DFT-LDA gives rhombohedral Sr4CoAg3 [R-3m, No. 166] (remark: not the ground state) a mean atomic volume of 24.2 Å^3/atom. GGA-PBEsol predicts that trigonal HgMg2S2Te [P3m1, No. 156] (-0.5% strain applied along the [0001] axis) has a mean atomic volume of 26.5 Å^3/atom. HSE gives orthorhombic Sc2CoAs [Amm2, No. 38] (ε_biax = +2.4% in the (010) plane) a mean atomic volume of 17.8 Å^3/atom. GGA-PBEsol predicts that tetragonal ordered Sc0.6Ga0.4N [I-4m2, No. 119] has a hole effective mass mh* harmonically averaged over directions of 1.048 m_e. WC predicts that tetragonal PbGeP2 [I-42d, No. 122] has a density of states within about 0.2 eV of the Fermi energy of 0.046 states/eV per atom. mBEEF predicts that monoclinic PtPd3P [C2/m, No. 12] (ε_biax = -1% in the (001) plane) has a mean atomic volume of 14.6 Å^3/atom. HSE predicts that TaPt2 [Fd-3m] (on the lattice of TaCo2) has a density of states within about 0.2 eV of the Fermi energy of 0.586 states/eV per atom. r²SCAN+rVV10 predicts that monoclinic Zr2Pt2Se5Te3 [Pm, No. 6] (remark: doubtful: it includes the strain energy of another functional's geometry) has a formation energy of -0.82 eV/atom. PET-OMAD-S (machine-learned potential) predicts that Ca4NiSe6 [R-3c] has a Hill shear modulus of 18.79 GPa, a Young's modulus E in the Hill approximation of 48.44 GPa, an elastic stiffness constant C11 of 65.73 GPa, an elastic stiffness constant C12 of 32.42 GPa, an elastic stiffness constant C13 of 18.39 GPa and an elastic stiffness constant C33 of 74.36 GPa. GGA-PBEsol predicts that tetragonal FeNi5 [P4/mmm, No. 123] (ε_biax = +1% in the (001) plane) has a lattice parameter a of 2.482 Å, a length of lattice vector c of 10.33 Å, a D_calc of 9.114 g/cm3, a mean distance to the closest neighbouring atom of 2.454 Å, a shortest Ni nearest-neighbour distance of 2.439 Å and a maximum distance from Ni to its first-shell neighbors of 2.482 Å. HSE06+D3 gives triclinic HgGaCl4 [P-1, No. 2] a lattice parameter a of 6.544 Å, a unit-cell edge length b of 6.724 Å, a length of lattice vector c of 9.433 Å, a D_calc of 3.880 g/cm3, a mean distance to the closest neighbouring atom of 2.238 Å and a shortest Hg nearest-neighbour distance of 2.502 Å. GFN1-xTB (tight binding) gives rhombohedral WS2 (remark: doubtful: it relaxed to a cell whose proportions differ from the given one's by over 8%) a hole effective mass mh* harmonically averaged over directions of 0.601 m_e. In the lab, WS2 (single layer, P63/mmc) shows a hole mass of 0.39 m_e (monolayer, film, 300 K, parabolic fit of ARPES bands). r²SCAN predicts that trigonal ordered Hf0.5Zr0.5Fe2 [P-3m1, No. 164] has a lattice parameter a of 5.010 Å, a length of lattice vector c of 8.154 Å, a D_calc of 9.238 g/cm3 and a mean distance to the closest neighbouring atom of 2.633 Å. r²SCAN+SOC gives rhombohedral Pt3Cu2 [R-3m, No. 166] (remark: doubtful: it includes the strain energy of another functional's geometry) a formation energy of -0.14 eV/atom. rev-vdW-DF2 predicts that trigonal Zr2SnS6 [P-3m1, No. 164] has a calculated band gap of 0.78 eV. GGA-PBEsol predicts that tetragonal Mg2HgZn2S5 [I-4m2, No. 119] has a mean atomic volume of 21.7 Å^3/atom. PET-OMat-S (machine-learned potential) gives hexagonal MoCr2AlC2 [P63/mmc, No. 194] an elastic stiffness constant C44 of 92.08 GPa, a VRH Poisson's ratio of 0.265, a polycrystalline P-wave velocity of 7.053 km s⁻¹, a transverse elastic wave velocity in the polycrystal of 3.987 km s⁻¹ and an elastic Debye temperature θD of 590.5 K. SevenNet-l3i5 (machine-learned potential) predicts that CdPbP2 [P-4m2] has a lowest Γ-point phonon frequency excluding acoustic modes (imaginary reported as negative) of 53.28 cm^-1. r²SCAN predicts that BeMnO2 [I-42d] (remark: not the ground state) has a compression modulus of 164 GPa. WC predicts that trigonal NaFeAlH6 [P312, No. 149] (ε_biax = +0.75% in the (0001) plane) has an average electron effective mass of 1.13 m_e. SCAN predicts that cubic Cu3BiTe4 [P-43m, No. 215] has a density of states within about 0.2 eV of the Fermi energy of 0.562 states/eV per atom. r²SCAN gives monoclinic Ru2Co3Pd2 [C2/m, No. 12] a density of states within about 0.2 eV of the Fermi energy of 1.016 states/eV per atom, a spin polarization P close to the Fermi level of -29.01 % and a largest on-site spin moment of 2.040 μ_B. PBEsol+DMFT gives orthorhombic Fe3PtPdNi7 [Pmmm, No. 47] ([010]–[001] shear strain: +5.4%) a largest long-lived d-shell local moment in the paramagnetic state of 2.697 μ_B and a largest instantaneous d-electron local moment of 2.873 μ_B. HSE12 gives XeC2O4F2 [C2/m] (-4.5% biaxial strain in the (100) plane, other dimensions held) (remark: doubtful) a hole effective mass mh* harmonically averaged over directions of 3.188 m_e.